Computed values

crystal; space group; observed; theory; remark; result
BiMnO2F; Cm; -; r²SCAN+rVV10; -; "site magnetic moment (max.) 3.96 μB; μ_0M_s 0.00 T; energy advantage of parallel spin alignment over the best alternative arrangement -56.1 meV per magnetic atom"
NaSrNbVO₆; No. 98; -; DFT-r2SCAN; the magnetic order is undecided; "site magnetic moment (max.) 0.95 μB; μ_0M_s 0.10 T; unsigned degree of spin polarisation at E_F 100 %; energy advantage of parallel spin alignment over the best alternative arrangement 3.3 meV per magnetic atom"
Y₄CoSi₂; No. 6; -; DFT-r2SCAN; -; "site magnetic moment (max.) 1.61 μB; μ_0M_s 0.09 T; unsigned degree of spin polarisation at E_F 45 %"
WFe₅B₂; No. 140; -; DFT-r2SCAN; -; "site magnetic moment (max.) 2.47 μB; μ_0M_s 0.00 T; unsigned degree of spin polarisation at E_F 0.00 %; energy advantage of parallel spin alignment over the best alternative arrangement -46 meV per magnetic atom"
Nb₂MoO₆; No. 33; -; DFT-HSE06; -; "site magnetic moment (max.) 1.16 μB; μ_0M_s 0.00 T; energy advantage of parallel spin alignment over the best alternative arrangement -22 meV per magnetic atom"
Sr₄Co₃RuO₁₂; No. 58; -; r²SCAN+U; the magnetic order is undecided; "site magnetic moment (max.) 2.72 μB; μ_0M_s 0.64 T; unsigned degree of spin polarisation at E_F 100 %; energy advantage of parallel spin alignment over the best alternative arrangement 0.0 meV per magnetic atom"
ZrVZn; No. 74; -; DFT-r2SCAN; -; "site magnetic moment (max.) 1.65 μB; μ_0M_s 0.00 T; unsigned degree of spin polarisation at E_F 0.00 %; energy advantage of parallel spin alignment over the best alternative arrangement -47 meV per magnetic atom"
Mn₃Sb₂; No. 115; -; DFT-r2SCAN; -; "site magnetic moment (max.) 4.38 μB; μ_0M_s 0.45 T; energy advantage of parallel spin alignment over the best alternative arrangement -270.8 meV per magnetic atom"
Ti4CrGa3; I4/mcm; -; DFT-r2SCAN; -; "site magnetic moment (max.) 2.88 μB; μ_0M_s 0.28 T; unsigned degree of spin polarisation at E_F 52 %; energy advantage of parallel spin alignment over the best alternative arrangement -331 meV per magnetic atom"
Mo₂SiO₆; No. 12; -; DFT-r2SCAN; the magnetic order is undecided; "site magnetic moment (max.) 0.81 μB; μ_0M_s 0.00 T; unsigned degree of spin polarisation at E_F 0.00 %"
LiMn2Pd3; C2/m; -; DFT-r2SCAN; -; "site magnetic moment (max.) 4.14 μB; μ_0M_s 0.00 T; unsigned degree of spin polarisation at E_F 0.00 %; energy advantage of parallel spin alignment over the best alternative arrangement -75 meV per magnetic atom"
CoPdZrO₆; No. 29; -; r²SCAN+U; the magnetic order is undecided; site magnetic moment (max.) 0.41 μB
FeVO3; R-3; FeVO3 (phase not stated): saturation moment per atom 0.03 μB (4.2 K, at 11 kG, weak net moment, vibrating coil magnetometer); DFT-HSE06; -; "site magnetic moment (max.) 3.92 μB; μ_0M_s 0.70 T; energy advantage of parallel spin alignment over the best alternative arrangement -152 meV per magnetic atom"
Sr2Co2O5; Pnma; SrCoO2.5 (Ima2): ordered moment 3.12 μB (for Co, give or take 0.13, the larger of two, on the octahedral site, at 10 K, by neutron diffraction, on a powder); r²SCAN+U; -; "site magnetic moment (max.) 2.83 μB; μ_0M_s 0.00 T"
AgTiO₂; No. 12; -; r²SCAN+U; the magnetic order is undecided; "site magnetic moment (max.) 0.18 μB; μ_0M_s 0.01 T; unsigned degree of spin polarisation at E_F 33 %; energy advantage of parallel spin alignment over the best alternative arrangement 0.0 meV per magnetic atom"
Sr₄Mo₄O₁₁; No. 12; -; DFT-r2SCAN; -; "site magnetic moment (max.) 0.86 μB; μ_0M_s 0.00 T; unsigned degree of spin polarisation at E_F 0.00 %"